crystal	space group	system	functional	remark	result	expt.
InSbSSe2	P3m1, No. 156	[11-20]–[1-100] shear strain: +1.5%	PET-OMAD-S+D3(BJ) (machine-learned potential)	-	E(ε) − E(0) 0.507 meV/atom; shear stress σ_s 0.451 GPa	-
CsIF	I4/mmm, No. 139	-	DFT-r2SCAN	without LO-TO splitting	highest-frequency Γ mode without LO–TO splitting 240 cm-1	-
WZnAl2	I4/mmm	-	MACE-MPA-0 (machine-learned potential)	-	atomic volume 14.3 Å³/atom	-
Ba3MgZn2Cu6	C2/m	-	HSEsol	doubtful	DOS near E_F (about ±0.4 eV) 0.432 states/eV per atom	-
W5Nb3	Pm, No. 6	-	MACE-MPA-0 (machine-learned potential)	-	compression modulus 243 GPa	-
CsIrTe2	P-3m1, No. 164	-	SevenNet-l3i5 (machine-learned potential)	-	enthalpy of formation -0.53 eV atom⁻¹	-
Mg3V2O8	Cmce, No. 64	+1% (001) biaxial strain, out-of-plane dimension fixed	DFT-r2SCAN	-	static ε_r 9.4	unstrained Mg3V2O8 (Cmce): static permittivity 9.4 (ceramic, microwave frequency)
LaPdIrGe2	I-4m2, No. 119	-	DFT-PBEsol	-	enthalpy of formation -0.78 eV atom⁻¹	-
PdO2F	C2221	-	DFT-PBEsol	-	atomic volume 11.4 Å³/atom	-
KYS2	P-3m1, No. 164	-	SCAN	-	calculated bandgap 2.84 eV	KYS2 (R-3m): band gap 4.01 eV (doped, band edge in photoluminescence excitation)
B19 WIr	Pmma	-0.8% biaxial strain in the (001) plane	DFT (LDA)	-	DOS near E_F (about ±0.2 eV) 0.612 states/eV per atom; average electron speed at the Fermi level 5.951 10⁵ m/s; E(ε) − E(0) 4.580 meV/atom; direction-averaged in-plane stress σ_ip (positive for tension) -6.311 GPa	-
La3Ga2	I4/mmm	-	DFT-PBEsol	-	atomic volume 26.8 Å³/atom	-
CdZnSn2Sb4	I-4	-	DFT-r2SCAN	-	atomic volume 33.2 Å³/atom	-
NbRh2Al3	P4/mmm	+2% biaxial strain in the (001) plane, other dimensions held	DFT-PBEsol	-	DOS near E_F (about ±0.2 eV) 0.408 states/eV per atom; E(ε) − E(0) 14.62 meV/atom; direction-averaged in-plane stress σ_ip (positive for tension) 7.791 GPa	-
TaIr3Al2	P4/mmm, No. 123	-	AM05	-	DOS near E_F (about ±0.4 eV) 0.294 states/eV per atom	-
3C-SiC	F-43m, No. 216	(111) in-plane biaxial strain of +1%	PBEsol on HSE06 bands + spin-orbit coupling	-	orientation-averaged electron mobility at 300 K 2001 cm²/(V s); mean electron mobility in the plane of strain at 300 K 2033 cm²/(V s); out-of-plane electron mobility at 300 K under in-plane strain 1938 cm²/(V s); isotropically averaged hole mobility (T = 300 K) 303.7 cm²/(V s); hole mobility at 300 K averaged over directions in the strained plane 106.3 cm²/(V s); mobility of holes along the normal to the strained plane at T = 300 K 698.3 cm²/(V s)	unstrained SiC (F-43m): electron mobility 800 cm²/(V s) (295 K, Hall mobility); unstrained SiC (β (cubic), F-43m): hole mobility 50 cm²/(V s)
Sc2Hf2O7	C2/m, No. 12	-	SCAN	doubtful: it includes the strain energy of another functional's geometry	enthalpy of formation -3.77 eV atom⁻¹	-
V3Mo3N4	P4mm, No. 99	-	DFT-HSE06	-	calculated bandgap 0.00 eV	-
CrB-type YSi	Cmcm	+3% biaxial strain in the (100) plane	MACE-MPA-0 (machine-learned potential)	-	E(ε) − E(0) 18.37 meV/atom; direction-averaged in-plane stress σ_ip (positive for tension) 4.361 GPa	-
In2BiSbS6	Pmn21	-	DFT-PBEsol	-	atomic volume 23.4 Å³/atom	-
Ti3WCu2	P4/mmm	-	r²SCAN+SOC	-	DOS near E_F (about ±0.2 eV) 1.173 states/eV per atom	-
K2PbF2Cl2	I4/mmm, No. 139	-	DFT-HSE06	-	calculated E_g^dir 4.503 eV	-
CsNaMoCl6	P312, No. 149	-	MACE-MPA-0 (machine-learned potential)	-	enthalpy of formation -1.49 eV atom⁻¹	-
K2TlCl3	Immm	-	DFT-r2SCAN	-	lowest zone-centre optic mode frequency (negative when imaginary) 45.73 cm-1; direction-averaged optical dielectric constant 2.804; isotropically averaged refractive index n(λ → ∞) 1.674	-
Zr4S2Se5Te	P3m1, No. 156	in the unit cell of Sn4S2Se5Te	DFT-r2SCAN	-	DOS near E_F (about ±0.4 eV) 0.197 states/eV per atom	-
Li2HfZn3	P4/mmm	-	mBEEF	doubtful: the cell isn't fully relaxed	DOS near E_F (about ±0.2 eV) 0.476 states/eV per atom	-
Mg2GeO4	Imma, No. 74	external pressure of 8 GPa	DFT-r2SCAN	-	static ε_r 7.6	-
Sn3Ge5	Cm	+2% biaxial strain in the (001) plane	DFT-r2SCAN	-	DOS near E_F (about ±0.2 eV) 0.047 states/eV per atom; E(ε) − E(0) 7.579 meV/atom; direction-averaged in-plane stress σ_ip (positive for tension) 2.147 GPa	-
Cu2MnSiSe2Te2	Fmm2, No. 42	-	PBEsol+SOC	-	largest on-site spin moment 4.202 Bohr magnetons; magnitude of the largest atomic orbital magnetic moment 0.029 Bohr magnetons	-
NaIn3P2Se2	P-4m2, No. 115	-	DFT-HSE06	-	calculated bandgap 1.58 eV	-
Ge2Bi2Te3Se3	Cm, No. 8	-	r²SCAN+D3(BJ)	-	atomic volume 31.3 Å³/atom	-
Cd3Hg3Se2Te4	Cm, No. 8	-	CAM-B3LYP	-	calculated E_g^dir 2.976 eV	-